Calculated properties

AlIn₃Se₄ (Pm3̄m)
functional: AM05
remark: doubtful: the cell and its end members may not have kept one structure
enthalpy of mixing ΔH_mix from the Fm3̄m end members InSe and AlSe: 37.28 meV/atom

ZrHf2SSe5 (P3m1), -1% uniaxial strain along [11-20]
functional: HSE06
calculated band gap: 0.9 eV

HfVGe (P4/nmm)
functional: r²SCAN
bulk resistivity at room temperature: 16 uOhm cm

Al3GaP2As2 (Pmm2)
functional: PET-OMAD-S (machine-learned potential)
cell volume per atom: 22 Å³ per atom

CaLaAuNi (Amm2)
functional: PET-OMat-S (machine-learned potential)
polycrystalline shear modulus in the Voigt-Reuss-Hill approximation: 19.31 GPa
Young's modulus E in the Hill approximation: 51.04 GPa
polycrystalline Poisson's ratio ν (Hill average): 0.321
longitudinal sound speed in the polycrystalline material: 3.181 km s⁻¹
speed of sound (shear waves, polycrystal): 1.632 km s⁻¹
θD^el: 186.4 K

GaAl₂B₂Sb₅ (R3m)
functional: r²SCAN
lattice parameter along the a axis: 4.101 Å
length of lattice vector c: 50.87 Å
D_calc: 5.069 g/cc
average distance from each atom to its closest neighbor: 2.450 Å
shortest center-to-vertex distance in the Ga coordination polyhedron: 2.570 Å
longest Ga–X distance (X = first-shell neighbor): 2.622 Å

rocksalt gallium(III) nitride (Fm3̄m), +1% uniaxial strain along [001]
functional: GFN1-xTB (tight binding)
cell volume per atom: 11 Å³ per atom
lab value: unstrained GaN (P63mc): volume 11.52 Å³/atom (diffraction)

gamma-titanium monoaluminide, +2.4% shear strain between [001] and [110]
functional: r²SCAN
remark: without LO-TO splitting
ω_max(Γ): 320 cm⁻¹